{"formula": "2H-WS2", "xc": "DFT-LDA", "remark": "without LO-TO splitting", "top zone-centre optical mode [cm⁻¹]": 441, "experiment": "highest zone-centre phonon 438 cm⁻¹ (at 300 K, by infrared reflectance, on a pressed pellet)"}
{"formula": "SnMgAg2Cl6", "sg": "R3, no. 146", "xc": "r2SCAN meta-GGA", "static dielectric constant κ": 16.0}